First-principles data

formula  space group  case  method  remark  computed band gap [eV]  measured
CuZr  Pm-3m  +3% biaxial strain in the (111) plane  revPBE  -  0.0  -
ordered W₀.₅Mo₀.₅Se₂  Pmma, No. 51  +3% biaxial strain in the (100) plane, other dimensions held  GLLB-SC  -  1.1  W0.5Mo0.5Se2 (monolayer, P63/mmc): optical gap = 1.65 eV (monolayer, 12 K, photoluminescence)
aluminum oxide Al₂O₃  R3̄, No. 148  +1.6% biaxial strain in the (0001) plane  PBE0@PBE  -  7.9  unstrained Al2O3 (phase not stated): band gap = 8.7 eV
ordered Cd₀.₅Zn₀.₅S  P3m1, No. 156  +1.2% biaxial strain in the (0001) plane  HSE06  -  2.4  -
ordered CaZr₀.₅Ti₀.₅O₃  I4/m, No. 87  on the lattice of Sr2ZrTiO6  WC  -  2.6  -
Ta3AlC2  P63/mmc  -0.75% biaxial strain in the (10-10) plane  optB88-vdW  -  0.0  -
BaTiO3  Amm2  -0.8% biaxial strain in the (001) plane  HSE06  -  3.6  unstrained BaTiO3 (tetragonal, P4mm): band gap = 3.3 eV
ordered Cd₀.₅Hg₀.₅Te  P3m1, No. 156  P3m1 order with 50% unlike pairs  SCAN  -  0.0  -
ordered PbSe₀.₅Te₀.₅  R3̄m, No. 166  +0.5% biaxial strain in the (0001) plane  revPBE  -  0.7  unstrained PbSe0.5Te0.5 (alloy, Fm-3m): band gap = 0.3 eV (300 K, optical gap)
ordered Sr₀.₅Ca₀.₅HfO₃  P4/mmm, No. 123  -  HSE06@PBE  -  5.5  -
ScBN₂  P4/mmm, No. 123  -  LDA  -  0.0  -
vacancy-ordered double perovskite Cs₂PtCl₆  -  +1% uniaxial strain along [111], other dimensions held  PBEsol  -  2.0  unstrained Cs2PtCl6 (Fm-3m): optical gap = 2.16 eV (powder)
2H-CuGaO₂  P6₃/mmc, No. 194  +3% biaxial strain in the (0001) plane  HSEsol  -  2.2  unstrained CuGaO2 (phase not stated): optical gap = 3.6 eV (direct absorption edge, at F and L points)
ordered Sn₀.₅Si₀.₅O₂  P4̄2₁m, No. 113  -  optB88-vdW  -  2.3  -
B8 MgTe  -  -  GW (G0W0 from PBE)  -  1.5  MgTe (zincblende, F-43m): band gap = 3.4 eV (direct, low temperature)
lutetium scandium manganese oxide LuScMn₄O₈  C2/m, No. 12  -  HSEsol  not the ground state  0.0  -
ordered Hf₀.₂Ti₀.₈Se₂  P3̄m1, No. 164  at 6 GPa  WC  -  0.0  -
W₃TiS₄Se₄  P6̄m2, No. 187  -  LDA  -  0.0  -
Sr₂NBr  R3̄m, No. 166  -  PBE  -  1.8  -
Al2PAs  R3m  +1% uniaxial strain along [0001], other dimensions held  PBEsol  -  1.2  -
vacancy-ordered double perovskite Cs₂HfI₆  -  +3% biaxial strain in the (110) plane  r2SCAN  -  2.5  -
ordered CuGa₀.₅Al₀.₅O₂  P3̄m1, No. 164  -  HSE06  -  2.9  CuGa0.5Al0.5O2 (alloy, R-3m): band gap = 2.84 eV (optical absorption)
SnC  P63/mmc  -  PBE  -  0.0  -
titanium niobium vanadium oxide Ti₂NbVO₈  Cmm2, No. 35  -  PBE  -  0.0  -
MoSSe  P6̄m2, No. 187  -  GW (G0W0 from PBE)  -  1.1  MoSSe (P3m1): band gap = 1.96 eV (film, 1 layer, 13 K, scanning tunnelling spectroscopy)
GeSiN₂O  P2₁, No. 4  -0.75% biaxial strain in the (010) plane  PBEsol  -  3.9  -
ordered Sc₀.₅In₀.₂₅Ga₀.₂₅N  P3m1, No. 156  on the lattice of Sc2InAlN4  B3LYP  -  2.8  -
ordered Cd₀.₂₅Zn₀.₇₅S  P3m1, No. 156  +1.5% biaxial strain in the (0001) plane  PBE0@PBE  -  3.3  Cd0.25Zn0.75S (alloy, P63mc): band gap = 3.2 eV (film, optical absorption)
GaAlNP  P3m1  +2.4% uniaxial strain along [11-20]  LDA  -  0.0  -
CsCl-type TlBr  Pm-3m  -  GW (G0W0 from PBE)  -  3.1  band gap = 2.68 eV
GaInN2  P-62m  -  HSE06@PBE  -  1.4  In0.5Ga0.5N (alloy, wurtzite, P63mc): band gap = 1.75 eV (film, 295 K, optical absorption)
ordered VSn₀.₅Si₀.₅O₄  Imm2, No. 44  -  PBEsol  -  0.0  -